{"compound": "Hf₄C₃Sb", "space_group": "P6₃/mmc", "method": "r2SCAN", "shear modulus [GPa]": 112, "Young's modulus [GPa]": 281}
{"compound": "RaSrNBr", "space_group": "R-3m", "system": "(01-15) surface", "method": "r²SCAN+rVV10", "remark": "may be polar", "surface energy [J/m2]": 0.53}
{"compound": "silver zinc indium telluride AgZn₂InTe₄", "space_group": "I-42m", "method": "G₀W₀@r²SCAN (with r²SCAN's spin-orbit coupling added)", "calculated excess of the least direct gap over the band gap by G0W0 with spin-orbit coupling [eV]": 0.00}
{"compound": "barium vanadium oxide Ba₂VO₄", "space_group": "P2₁/c", "method": "r²SCAN+U", "bipolar splitting [eV]": 0.00}
{"compound": "intermetallic FeCo₃Ni₃", "space_group": "R3", "method": "r2SCAN", "net magnetic moment [μB/atom]": 1.46}
{"compound": "TiAl3", "space_group": "I4/mmm", "method": "r2SCAN", "volume [Å³/atom]": 15.6}
{"compound": "MnFeIn2", "space_group": "P4/mmm", "method": "r2SCAN", "formation energy [eV/atom]": 0.09}
{"compound": "copper metasilicate", "space_group": "Pmma", "method": "r²SCAN+U", "volume [Å³/atom]": 11.6, "observed": "CuSiO3 (R-3): volume 15.50 Å³/atom (diffraction)"}
{"compound": "magnesium niobium boride MgNb₂B₆", "space_group": "P6/mmm", "system": "(0001) facet", "method": "r2SCAN", "work function [eV]": 3.76}
{"compound": "stannite copper zinc silicon sulfide", "space_group": "I-42m", "method": "r2SCAN", "bulk modulus [GPa]": 88}
{"compound": "intermetallic RbTi₃Bi₅", "space_group": "P6/mmm", "system": "without spin polarization", "method": "r²SCAN+rVV10", "volume [Å³/atom]": 29.5}
{"compound": "NdCu3Fe4O12", "space_group": "Im-3", "system": "couplings: orders-hse06, transition: Néel, kelvin: 300", "method": "UppASD on a fit to orders in HSE06", "frequency of the highest magnons at 300 K [THz]": 14.4, "width of the highest magnons' line at 300 K [THz]": 1.3, "Néel temperature that the spin dynamics takes [K]": 642}
{"compound": "titanium monoxide", "space_group": "P-62m", "method": "r2SCAN", "mean voltage with Li down to 0.05 V [V]": 0.30, "capacity for Li down to 0.05 V [mAh/g]": 560, "change of volume with Li down to 0.05 V [%]": 64}
{"compound": "barium scandium oxide Ba₂Sc₂O₅", "space_group": "Pbam", "method": "diffusion Monte Carlo on cohesion (with LDA's fixed nodes, against r²SCAN+rVV10)", "correction by diffusion Monte Carlo to the cohesive energy [eV per atom]": -0.25}
{"compound": "Ni3Si", "space_group": "Pm-3m", "method": "r²SCAN, harmonic", "lowest optical phonon at Γ (negative if imaginary) by r2SCAN [cm⁻¹]": 211, "highest phonon at Γ without the LO shift by r2SCAN [cm⁻¹]": 338, "lowest phonon among the waves that double the cell (negative if imaginary) by r2SCAN [cm⁻¹]": 69, "most imaginary phonon (negative, or 0 if there is none) by r2SCAN [cm⁻¹]": 0, "top of the phonon spectrum by r2SCAN [cm⁻¹]": 358, "mean phonon frequency by r2SCAN [cm⁻¹]": 233}
{"compound": "K₈Sb₂Se", "space_group": "P3m1", "method": "r2SCAN", "formation energy [eV/atom]": -0.72}
{"compound": "L12 Fe₃Ga", "method": "r2SCAN", "remark": "not an altermagnet", "spin polarisation of a current along its best direction [%]": 0.00, "largest altermagnetic splitting [eV]": 0.00, "mean altermagnetic splitting [eV]": 0.000}
{"compound": "La₂Ge₂Si", "space_group": "C2/m", "method": "r2SCAN", "net magnetic moment [μB/atom]": 0.00}
{"compound": "BaMn2O4", "space_group": "P21/m", "method": "r²SCAN+U", "bulk modulus [GPa]": 99}
{"compound": "praseodymium nickel germanide Pr₂Ni₃Ge₅", "space_group": "Ibam", "system": "(121) facet, without spin polarization", "method": "r2SCAN", "surface energy [J/m2]": 1.20}
{"compound": "HgZn2Te2S", "space_group": "Cmc21", "system": "(010) surface", "method": "r²SCAN+rVV10", "surface energy [J/m2]": 0.35}
{"compound": "strontium gadolinium nickel oxide SrGdNiO₄", "space_group": "I4mm", "method": "r2SCAN", "volume [Å³/atom]": 12.2}
{"compound": "Ag₂HgSiTeS₃ (001)", "space_group": "Cm", "method": "r²SCAN+rVV10", "surface energy [J/m2]": 0.42}
{"compound": "magnesium rhodium phosphide Mg₄Rh₇P₆", "space_group": "Im-3m", "method": "r2SCAN", "volume [Å³/atom]": 14.2, "observed": "volume 14.18 Å³/atom (diffraction)"}